Rb2Se3 (Cmc21) (-2.25% uniaxial strain along [010]) was studied in DFT (PBEsol), where its lattice constant a equals 7.652 Å, its lattice constant b equals 10.74 Å, its lattice constant c equals 7.772 Å, its density equals 4.242 g/cm³, its mean distance to the nearest neighbour equals 2.798 Å and its shortest distance from Rb to its first shell of neighbours equals 3.338 Å. In experiments on Rb2Se3 (Cmc21), a = 7.856, b = 10.858, c = 7.977 Å (diffraction, on the paper's own axes).

WNb2HfN4 (Pmm2) (+1.5% biaxial strain in the (001) plane) was studied in DFT (PBEsol), where its lattice constant a equals 3.001 Å, its lattice constant b equals 5.644 Å, its lattice constant c equals 5.061 Å, its density equals 11.70 g/cm³, its mean distance to the nearest neighbour equals 2.179 Å and its shortest distance from Nb to its first shell of neighbours equals 2.181 Å.